Calculated properties

When KNaTiF6 (P312) (+2% biaxial strain in the (10-10) plane) is calculated with evGW0@r2SCAN, the calculated band gap is 11.09 eV.
When orthorhombic TiNb2RuN2 (Imm2, no. 44) is calculated with HISS, the calculated band gap is 0.00 eV.
We ran HSE12s on cubic ordered Sc0.75Al0.25N (Pm-3m, no. 221) (+1.5% isotropic strain within the (001) plane) and found that its calculated band gap is 1.60 eV.
When orthorhombic WMoIrPt (Pmmm, no. 47) is calculated with HSE12, the calculated band gap is 0.00 eV.
We ran HSEsol+SOC on CaScB4 (P6/mmm) and found that its calculated band gap is 0.00 eV.
As measured, ZnAs2 (monoclinic, P21/c) has a band gap of 1.05 eV (exciton optical spectroscopy). We ran HSE06 on orthorhombic zinc diarsenide (Pna21, no. 33) and found that its calculated band gap is 1.70 eV.
When monoclinic ordered Cs2Si0.5Ge0.5S3 (Cm, no. 8) is calculated with MVS, the calculated band gap is 3.38 eV.
When GeHf2C3 (P3m1) is calculated with HSE06, the calculated band gap is 1.27 eV.
We ran r²SCAN on tetragonal ordered Hf0.75Zr0.25C (I4/mmm, no. 139) and found that its calculated band gap is 0.00 eV.
We ran PBEsol on cubic RbKS (F-43m, no. 216) and found that its calculated band gap is 2.15 eV.
We ran HSE06 on trigonal In2CF2 (P-3m1, no. 164) and found that its calculated band gap is 0.47 eV.
When rhombohedral Hf2SnS3Se3 (R3, no. 146) is calculated with vdW-DF3-opt2, the calculated band gap is 0.24 eV.